Calculated properties

RbLu2F7 [Cmmm]; PBE; E_f -3.8 eV per atom
ArFe2F6 [Fd-3m]; r²SCAN+rVV10; largest local moment 4.00 μB; volume magnetization μ_0M 0.00 T; FM stabilisation energy against the most favourable competing order -120 meV per magnetic atom
Zn2SiSe4 [I-42m]; r²SCANh; calculated minimum direct energy gap 3.35 eV; D_calc 4.70 g/cm^3; ΔE vs. competing phases 10 meV per atom
ordered Sr0.75Ca0.25O [Pm-3m]; r2SCAN; G 64 GPa; Young modulus 157 GPa
Mn4CoRhGe4 [Pmm2]; r2SCAN; D_calc 7.49 g/cm^3; ΔE vs. competing phases 46 meV per atom; cohesive energy 4.11 eV per atom; total DOS at the Fermi energy 0.41 per eV per atom
Na6Fe4O9 [C2]; r2SCAN; largest local moment 3.52 μB; volume magnetization μ_0M 0.00 T; FM stabilisation energy against the most favourable competing order -305 meV per magnetic atom
GdScRh2 [P4/mmm]; PBE; largest local moment 6.89 μB; volume magnetization μ_0M 0.00 T; magnitude of the spin polarization at the Fermi level 0.0 %; FM stabilisation energy against the most favourable competing order -3 meV per magnetic atom
Mn5B2P [I4/mcm]; r2SCAN; magnetic moment per atom 1.3 μB/atom [measured: saturation moment per atom = 0.6675 μB (polycrystal, 5 K, SQUID magnetometry)]